Computed values

monoclinic AsCa6Cl3P2 in #12 / r2SCAN+rVV10 / V/N: 25.4 Å³/atom
orthorhombic O4Pr2SiTe / DFT (r2SCAN) / V/N: 16.4 Å³/atom [measured: volume = 16.14 Å³/atom (diffraction)]
orthorhombic Au2CaGe in #63 / DFT (r2SCAN) / V/N: 20.2 Å³/atom
monoclinic Ir5Nb6Ru in #12 / DFT (r2SCAN) / V/N: 15.8 Å³/atom
blödite-type Na2Cd(SO4)2·4H2O / DFT (r2SCAN) / V/N: 10.3 Å³/atom [measured: volume = 10.44 Å³/atom (298 K, diffraction)]
monoclinic AuBa2NZn in #11 / r2SCAN+rVV10 / V/N: 25.9 Å³/atom
orthorhombic Ag2CrTe4 in #74 / r2SCAN+rVV10 / V/N: 27.5 Å³/atom
tetragonal Cu2Sc5Te in #140 / DFT (r2SCAN) / V/N: 20.5 Å³/atom